Calculations on rhombohedral AuLiCl₂ (R3̄m) (cell parameters taken from LiAgCl₂) with DFT-r2SCAN yield an avg. NN distance r_NN of 2.632 angstrom and an average distance from the Au site to its 6 nearest neighbors of 2.783 angstrom.
With DFT-PBE, we obtain for hexagonal InScO₃ (P6₃/mmc) (remark: doubtful) a directionally averaged hole effective mass (harmonic mean) of 0.671 mₑ.
Calculations on Ge3Si5 (P3m1) (-0.5% biaxial strain in the (0001) plane) with GW (G₀W₀@PBE) yield a calculated direct gap E_g,dir of 1.260 eV.
With DFT-PBEsol, we obtain for monoclinic VSnN₂F₂ (Pm) a magnetic moment of 0.17 Bohr magnetons per atom.
With DFT-r2SCAN, we obtain for Nb2CN (R-3m) (+1.6% uniaxial strain along [0001]) (remark: without LO-TO splitting) a highest phonon wavenumber at q = 0 (without LO–TO splitting) of 676 1/cm.
Calculations on monoclinic V₂Nb₃TaC₃ (Cm) with MACE-MPA-0 (machine-learned potential) yield a cell volume per atom of 13.1 Å³/atom.
With PET-MAD-S 1.6 (machine-learned potential), we obtain for Mo2C (Pbcn) (+1.5% uniaxial strain along [100]) a cell volume per atom of 12.5 Å³/atom.
With DFT-PBE, we obtain for chalcopyrite AlAgSe₂ (3 GPa) (remark: without LO-TO splitting) a highest phonon wavenumber at q = 0 (without LO–TO splitting) of 363 1/cm.
With DFT-PBE, we obtain for zincblende GaN (ε_biax = -2.4% in the (110) plane) (remark: without LO-TO splitting) a highest phonon wavenumber at q = 0 (without LO–TO splitting) of 552 1/cm. In the lab, unstrained GaN (F-43m) shows a highest zone-centre phonon of 552 cm⁻¹.
With GFN1-xTB (tight binding), we obtain for monoclinic SnGeBi₄Se₈ (C2/m) a wavenumber of the lowest-lying optical phonon at the Brillouin zone centre (negative if imaginary) of -182.5 1/cm.
With PBE+D3(BJ), we obtain for trigonal NbSTe (P3̄m1) a formation energy from the elements of -0.76 eV atom⁻¹.
With PET-MAD-S 1.6+D3(BJ) (machine-learned potential), we obtain for ScGaN2 (P4/mmm) (-0.8% uniaxial strain along [110]) a cell volume per atom of 10.3 Å³/atom.
With DFT-r2SCAN, we obtain for hexagonal AuMg₃ (P6₃/mmc) (remark: doubtful) a N(E) within ~0.2 eV of E_F of 0.286 states/eV per atom.
Calculations on cubic Ge₇C (P4̄3m) (ε_biax = +3% in the (001) plane) with AM05 yield a N(E) within ~0.2 eV of E_F of 0.105 states/eV per atom.
With DFT-r2SCAN, we obtain for cubic AuLiSb (P4̄3m) a cell volume per atom of 22.3 Å³/atom.
Calculations on trigonal ordered Mg₀.₅Zn₀.₅O (P3m1) with PBE0@PBE yield a calculated direct gap E_g,dir of 4.341 eV. In experiments on Mg0.5Zn0.5O (alloy, P63mc), the band gap is 4.5 eV (film).